Calculated properties

- CuLi₄NBrCl [Imm2], biaxially strained by +0.5% in the (010) plane: GGA-PBEsol volume 16.2 Å^3/atom
- In₂Al₂N₂PAs [Cm]: r²SCAN volume 18.0 Å^3/atom
- orthorhombic perovskite InLaO₃: r²SCAN volume 14.1 Å^3/atom [observed: volume = 13.97 Å³/atom (295 K, diffraction)]
- GaInZn₂Ag₄ [Cmmm]: HSE volume 17.4 Å^3/atom
- AlGaSe5 [I-4], at 1.5 GPa: PET-OMAD-S (machine-learned potential) volume 22.5 Å^3/atom
- Cd₃MgSeTe₃ [Cm]: r2SCAN-L volume 33.3 Å^3/atom
- BaPdAgGa [R3m]: HSE12s volume 25.5 Å^3/atom
- Si₃C [P3̄m1], +3% uniaxial deformation along [112̄0]: r²SCAN volume 15.0 Å^3/atom
- K₃OCl [P4/mbm]: HSE volume 27.3 Å^3/atom
- Fe9Al2Zn [P-3m1]: GGA-PBEsol volume 11.6 Å^3/atom
- beta-MoB [Cmcm], biaxially strained by +2.4% in the (100) plane: GGA-PBEsol volume 10.5 Å^3/atom [observed: unstrained MoB (I41/amd): volume = 10.23 Å³/atom (diffraction)]
- SiO2 [Cc], +0.8% biaxial strain in the (010) plane: MACE-MPA-0 (machine-learned potential) volume 16.1 Å^3/atom [observed: unstrained SiO2 (Cc): volume = 14.74 Å³/atom (diffraction)]
- In₂Rh [I4/mcm]: WC volume 19.8 Å^3/atom
- GaInPSb [Pmm2]: PBEsol+D3(BJ) volume 25.9 Å^3/atom
- MoLi₂NaF₆ [R3̄]: MACE-MPA-0 (machine-learned potential) volume 13.0 Å^3/atom
- Cd₂MgS₃ [P3̄m1]: r2SCAN+D3(BJ)-ATM volume 19.2 Å^3/atom
- Zn₄S₂SeTe [Amm2]: PBEsol+D3(BJ) volume 21.4 Å^3/atom
- chalcopyrite ZnSiP₂: r²SCAN volume 18.9 Å^3/atom
- PtV₂Si₂ [Immm]: r2SCAN+rVV10 volume 13.6 Å^3/atom
- BaGa2Al4 [Cmmm]: GGA-PBEsol volume 20.6 Å^3/atom
- ZnNiLa₂Si₂ [Pmm2]: r²SCAN volume 21.6 Å^3/atom
- PdHf₂Sb₃ [P4̄m2]: HSE volume 22.0 Å^3/atom
- Sn₆Si₃Ge [R3m], +1% uniaxial deformation along [112̄0]: vdW-DF2 volume 32.9 Å^3/atom
- B₂AsP [P4̄m2]: DFT-LDA volume 12.3 Å^3/atom